Simulation summary

| compound | symmetry | case | theory | remark | result | lab value |
|---|---|---|---|---|---|---|
| orthorhombic FePI | Pmn21 | using the FeAsI cell parameters | DFT-PBEsol | - | frequency of the lowest Γ-point optical mode (negative values denote imaginary frequencies) 97.29 cm^-1 | - |
| WPI | - | 2D form | DFT-HSE06 | doubtful: this k-mesh is coarse for a metal | E_vac − E_F 4.9 eV | - |
| cubic intermetallic ScYOsMg | F-43m | - | PET-MAD-S 1.6 (machine-learned potential) | - | ΔE_f -0.2 eV atom⁻¹ | - |
| rhombohedral lanthanum aluminum ruthenium oxide (La2AlRuO6) | R-3 | - | SevenNet-0 (machine-learned potential) | - | polycrystalline shear modulus in the Voigt-Reuss-Hill approximation 41.04 GPa; Young's modulus (Voigt–Reuss–Hill average) 114.2 GPa; VRH Poisson's ratio 0.391; aggregate compressional wave velocity V_P 5.750 km/s; polycrystalline shear wave velocity 2.434 km/s; Debye temperature from elastic constants 357.6 K | - |
| orthorhombic intermetallic Ir2PtCuAl8 | C222 | ε_[001] = +1.2%, uniaxial | MACE-MPA-0 (machine-learned potential) | - | energy difference ΔE with respect to the unstrained lattice 1.286 meV per atom; σ_uniaxial (tensile > 0) 2.191 GPa | - |
| hexagonal gallium nitride (GaN) | P-6m2 | - | GW (G0W0@PBE) | - | calculated minimum vertical band gap 2.734 eV | GaN (hexagonal, P63mc): band gap 3.5 eV (0 K) |
| HfTiSi4 | F222 | - | DFT-PBE | - | longest Ti bond length in the first coordination shell 2.907 Å | - |
| trigonal indium gallium aluminum nitride (In3Ga2AlN6) | P3m1 | - | DFT-PBEsol | - | Debye temperature from elastic constants 474.3 K | - |
| hexagonal scandium indium oxide (ScInO3) | P63/mmc | - | DFT-HSE06 | - | calculated band gap 3.9 eV | - |
| cubic NaBaZrBiO6 | F-43m | (001)-plane biaxial strain: -2.4% | HSE06@PBE | - | calculated minimum vertical band gap 3.273 eV | - |
| trigonal hafnium chromium titanium nitride (HfCrTiN3) | P3m1 | - | MACE-MPA-0 (machine-learned potential) | not the ground state | atomic volume 10 Å³ per atom | - |
| rhombohedral intermetallic Ca2Ni5Ga6Al6 | R-3m | - | DFT-PBE | - | ΔE_f -0.4 eV atom⁻¹ | - |
| C | Fmmm | +2% uniaxial strain along [100], other dimensions held | GFN1-xTB (tight binding) | - | energy difference ΔE with respect to the unstrained lattice 11.95 meV per atom; σ_uniaxial (tensile > 0) 21.93 GPa | - |
| β1-Cu3Al | Fm-3m | - | SevenNet-l3i5 (machine-learned potential) | - | atomic volume 12 Å³ per atom | - |
| hexagonal NbSSe | P-6m2 | - | r2SCAN+rVV10 | - | DOS within ~0.2 eV of E_F 0.868 states/eV per atom | - |
| orthorhombic Ga5BAs6 | Pmm2 | - | DFT-PBEsol | - | CBM effective mass 0.07 mₑ | - |
| tetragonal strontium titanium ruthenium oxide (Sr2TiRuO6) | I4/m | +3% [001] uniaxial strain, lateral dimensions fixed | DFT-PBE | - | DOS within ~0.2 eV of E_F 0.249 states/eV per atom; DOS spin polarization near E_F -77.62 %; largest atomic spin magnetic moment 1.301 μB | - |
| CsCl-type barium sulfide | - | - | DFT-r2SCAN | - | calculated minimum vertical band gap 1.998 eV | BaS (phase not stated): smallest direct gap 3.94 eV (2 K, at X) |
| monoclinic gallium aluminum phosphide (Ga3AlP4) | Cm | (010) biaxial strain, ε_∥ = +2%, ε_⊥ = 0 | HSE06@PBE | - | calculated band gap 2.2 eV | - |
| cubic potassium hexachlorostannate | - | - | WC | doubtful | directional harmonic mean hole mass ⟨1/m_h*⟩⁻¹ 1.414 mₑ | - |
| rhombohedral scandium indium nitride (ScInN2) | R-3m | at 8 GPa | DFT-PBE | - | atomic volume 12 Å³ per atom | - |
| orthorhombic strontium zirconium titanium oxide (Sr2ZrTiO6) | Pmna | - | revTPSS | - | calculated band gap 2.2 eV | - |
| hexagonal barium iron nitride (Ba3FeN3) | P63/m | (0001)-plane biaxial strain: -4.5% | DFT-PBEsol | - | atomic volume 21 Å³ per atom | - |
| orthorhombic titanium tantalum niobium oxide (TiTa2NbO8) | Immm | ε_[100] = +1%, uniaxial | DFT-r2SCAN | - | DOS within ~0.4 eV of E_F 0.535 states/eV per atom; energy difference ΔE with respect to the unstrained lattice 0.804 meV per atom; σ_uniaxial (tensile > 0) 1.861 GPa | - |
| monoclinic Sr4RhSbO8 | C2/m | - | MACE-MPA-0 (machine-learned potential) | - | ΔE_f -2.3 eV atom⁻¹ | - |
| cubic intermetallic Fe3Pb | Fm-3m | - | MACE-MPA-0 (machine-learned potential) | - | frequency of the lowest Γ-point optical mode (negative values denote imaginary frequencies) 122.0 cm^-1 | - |
| tetragonal strontium oxide (SrO) | P4/nmm | - | DFT (LDA) | - | calculated band gap 3.6 eV | SrO (Fm-3m): band gap 5.7 eV |
| tetragonal yttrium scandium gallium nitride (YSc2GaN4) | I4/mmm | - | DFT-PBEsol | - | elastic tensor component C13 135.3 GPa; elastic tensor component C33 384.1 GPa; elastic tensor component C44 128.6 GPa | - |
| hexagonal lanthanum oxysulfide | P-3m1 | (0001)-plane biaxial strain: +1.5% | MACE-MPA-0 (machine-learned potential) | - | atomic volume 20 Å³ per atom | unstrained La2O2S (P-3m1): volume 19.70 Å³/atom (diffraction) |
| hexagonal tin dioxide (SnO2) | P63/mmc | - | DFT-HSE06 | - | calculated band gap 3.5 eV | SnO2 (P42/mnm): band gap 3.6 eV (300 K, optical) |
| cubic germanium telluride | Fm-3m | - | DFT-PBEsol | - | lattice parameter a 5.908 Å; crystal density 6.450 g/cm3; mean NN distance 2.954 Å | a = 5.996 Å (rock salt), density 6.16 g/cm³ (cubic, 298 K) |
| monoclinic HfZrSiGe | Pm | - | PET-OMAD-S (machine-learned potential) | - | polycrystalline shear modulus in the Voigt-Reuss-Hill approximation 72.17 GPa; Young's modulus (Voigt–Reuss–Hill average) 183.0 GPa; highest zone-center phonon frequency of the computed cell 383.3 cm^-1; VRH Poisson's ratio 0.268; aggregate compressional wave velocity V_P 5.098 km/s; polycrystalline shear wave velocity 2.870 km/s | - |